Cu2CrSiSe4 (space group Pmn21) (+2.4% biaxial strain in the (100) plane) was studied in r2SCAN meta-GGA, where its a equals 7.836 Å, its b lattice parameter equals 6.677 Å, its c-axis lattice parameter equals 6.717 Å, its density ρ equals 4.943 g/cm3, its average nearest-neighbor distance ⟨dNN⟩ equals 2.362 Å and its smallest first-neighbour distance of silicon equals 2.304 Å.
Within SCAN+rVV10, hexagonal CdHf3C2 (space group P63/mmc, no. 194) is found to have a density of states within about 0.4 eV of the Fermi energy of 0.343 states/eV per atom.
Within PBEsol+DMFT, rhombohedral Pd4BaO8 (space group R-3m, no. 166) (on the lattice of BaNi4O8) is found to have an effective mass enhancement of 1.938.
monoclinic AuKRbAs (space group P21/m, no. 11) was studied in PET-OMat-S (machine-learned potential), where its lowest optical phonon frequency at Γ (imaginary shown as negative) equals 35.90 cm⁻¹.
In the lab, unstrained TaLaN2O (monoclinic perovskite, C2/m) shows a band gap of 1.95 eV (powder, UV-vis diffuse reflectance). Within MS-B86bl, orthorhombic TaLaN2O (space group Fmmm, no. 69) (+1.5% biaxial strain in the (100) plane) is found to have a computed bandgap energy of 0.84 eV.
Within DFT (PBEsol), FeCo2Ir2ZnGa2 (space group Imma) is found to have a magnetic moment of 0.59 Bohr magnetons per atom.
Within HISS, Sc2TaN3O (space group Immm) is found to have a computed bandgap energy of 1.52 eV.
Within r2SCAN meta-GGA, rhombohedral ZrLa2MgO6 (space group R-3, no. 148) (+1.5% biaxial strain in the (0001) plane) is found to have a V/N of 13.4 Å^3/atom.
Within GW (G₀W₀@PBE), cubic PbCsCl3 (space group Pm-3m, no. 221) (+3% uniaxial strain along [110]) is found to have a computed lowest direct bandgap of 3.349 eV.
trigonal ordered Hf0.75Zr0.25S1.25Te0.75 (space group P3m1, no. 156) was studied in MS-PBEl, where its density of states within about 0.4 eV of the Fermi energy equals 0.264 states/eV per atom.
Within rVV10, monoclinic C22H12S2 (space group P21, no. 4) (+3% shear strain between [010] and [100]) is found to have a shear stress τ of 0.166 GPa.
orthorhombic Co6TiSi5 (space group Cmmm, no. 65) (at 6 GPa) was studied in r2SCAN meta-GGA, where its density of states within about 0.4 eV of the Fermi energy equals 0.387 states/eV per atom, its DOS spin polarization near EF equals 13.23 % and its maximum local spin moment equals 1.094 μB.